Within rSCAN, Ti5V3Si8 (Cmmm) (+3% uniaxial strain along [001]) is found to have a density of states within about 0.4 eV of the Fermi level of 0.661 states/eV per atom.
Within PET-OMAD-S+D3(BJ) (machine-learned potential), BaPbTi₂O₆ (Fm3̄m) (remark: without LO-TO splitting) is found to have a top optical phonon of 781 cm⁻¹.
Pb₃S₂Se (P3̄m1) (ε_biax = -1% in the (0001) plane) was studied in PBEsol, where its lattice constant a equals 4.176 Å, its lattice constant c equals 20.91 Å, its density equals 8.039 g/cm³, its mean distance to the nearest neighbour equals 2.968 Å, its shortest distance from S to its first shell of neighbours equals 2.947 Å and its longest distance from S to its first shell of neighbours equals 2.951 Å.
VWC₂ (Pmm2) (cell parameters taken from TaWC₂) was studied in r2SCAN, where its density of states within about 0.2 eV of the Fermi level equals 0.830 states/eV per atom and its mean Fermi velocity equals 2.622 10⁵ m/s.
Within PBEsol, TaMoC₂ (P6̄m2) (at a pressure of 3 GPa) is found to have a density of states at the Fermi level of 0.368 states/eV per atom and a mean Fermi velocity of 4.729 10⁵ m/s.
Ta2MoCo9 (R3m) (-0.8% biaxial strain in the (0001) plane) was studied in MACE-MPA-0 (machine-learned potential), where its volume equals 11.8 Å³ per atom.
Within PBEsol, MgNiTi₂O₆ (R3) (ε_biax = -1% in the (0001) plane) is found to have a lattice constant a of 4.970 Å, a lattice constant c of 13.87 Å, a density of 4.614 g/cm³, a mean distance to the nearest neighbour of 1.891 Å, a shortest distance from Ti to its first shell of neighbours of 1.857 Å and a longest distance from Ti to its first shell of neighbours of 2.092 Å.
GaAs (P63/mmc) was studied in PW91, where its density of states within about 0.2 eV of the Fermi level equals 0.449 states/eV per atom, its mean Fermi velocity equals 8.488 10⁵ m/s and its energy relative to the wurtzite structure equals 345.3 meV/atom.
Fe₂Co₅Pt₃ (P3m1) was studied in PBEsol, where its density of states within about 0.2 eV of the Fermi level equals 1.154 states/eV per atom, its spin polarisation near the Fermi level equals -56.17 % and its largest spin moment on one atom equals 2.522 μB.
Within MACE-MPA-0 (machine-learned potential), GeSi₁₁ (Pmm2) (+1% [010] uniaxial strain) is found to have a volume of 20.8 Å³ per atom.
In₂GaSb₃ (Pm) (-1.5% [001] uniaxial strain) was studied in PBE, where its energy relative to the unstrained cell equals 1.504 meV/atom and its uniaxial stress, positive in tension equals -0.924 GPa.
3C-carborundum (F4̄3m) (ε_biax = +1% in the (111) plane) was studied in PBEsol, where its lowest optical phonon at the zone centre (negative if imaginary) equals 766.0 cm⁻¹, its mean electronic relative permittivity equals 7.122, its long-wavelength refractive index (mean over directions) equals 2.669 and its birefringence (extraordinary less ordinary index) equals -0.017. Experimentally, unstrained SiC (3C, F-43m) has an electronic permittivity of 6.52 (index squared extrapolated to zero photon energy, refractive index extrapolation) and a refractive index of 2.64 (at 620 nm, 293 K). Experimentally, unstrained SiC (6-layer polytype, P63mc) has a size of the birefringence of 0.043 (at 589 nm, Thibault's sodium-light value).
Within r2SCAN, A15 Nb₃Si (at a pressure of 4 GPa) is found to have a density of states within about 0.2 eV of the Fermi level of 1.225 states/eV per atom.
Within PBEsol, HfWO₅ (Pmc2₁) is found to have an energy of formation of -2.49 eV per atom.
Within PBEsol, Na₃CuO₂ (Ibam) (ε_biax = -2.4% in the (001) plane) is found to have a volume of 13.2 Å³ per atom.
Within GFN1-xTB (tight binding), zinc-blende InAs (F-43m) (+2% biaxial strain in the (110) plane) (remark: without LO-TO splitting) is found to have a top optical phonon of 221 cm⁻¹. In experiments on unstrained InAs (F-43m), the highest zone-centre phonon is 216.3 cm⁻¹ (Raman line scan).
Within Stillinger-Weber (force field), CdHgZnSe₃ (P3m1) is found to have an elastic constant C44 of 19.76 GPa, a Poisson's ratio (Hill average) of 0.310, a longitudinal speed of sound in a polycrystal of 3.715 km/s, a transverse speed of sound in a polycrystal of 1.950 km/s and an elastic Debye temperature of 219.1 K.
Within r2SCAN, LaYPt4Si4 (Cmmm) (+1% uniaxial strain along [100]) is found to have a longest distance from Pt to its first shell of neighbours of 2.736 Å and a mean transverse strain of -0.421 %.
Within PBE, BeHgZn₂S₄ (P3m1) is found to have a density of 4.813 g/cm³, a mean distance to the nearest neighbour of 2.290 Å, a lattice constant a of 3.819 Å, a lattice constant c of 12.80 Å and a mean distance from the Be site to its 4 nearest neighbours of 2.237 Å.
Within PBEsol, HfZrO₃Se (Pmm2) is found to have an energy of formation of -2.84 eV per atom.
CaGeSi (R3m) was studied in PBE, where its energy of formation equals -0.42 eV per atom.
Within PBEsol, Zn2SnGeO6 (R3) (+0.75% biaxial strain in the (10-10) plane) is found to have a volume of 10.5 Å³ per atom.
4H-stannic sulfide (P6₃mc) was studied in PBE+D3(BJ), where its elastic constant C33 equals 30.77 GPa and its elastic constant C44 equals 11.43 GPa.
Within PBEsol, InCuGa₂O₄ (P6̄m2) is found to have an elastic constant C44 of 36.98 GPa, a Poisson's ratio (Hill average) of 0.308, a longitudinal speed of sound in a polycrystal of 6.035 km/s, a transverse speed of sound in a polycrystal of 3.176 km/s and an elastic Debye temperature of 464.2 K.